Calculations on CuAu-ordered Al0.5Ga0.5As with GFN1-xTB (tight binding) yield an atomic volume of 23 Å³ per atom.

With PET-OMat-S+D3(BJ) (machine-learned potential), we obtain for monoclinic VCl2 (C2/m, #12) (remark: doubtful: it relaxed to a cell whose proportions differ from the given one's by over 8%) an atomic volume of 21 Å³ per atom.

With optB88-vdW, we obtain for orthorhombic TaTi2VSi4 (Pmm2, #25) (under 16 GPa) an atomic volume of 13 Å³ per atom.

Calculations on wurtzite CdTe with MS2 yield an atomic volume of 35 Å³ per atom. Experimentally, CdTe (F-43m) has a volume of 34.01 Å³/atom (diffraction).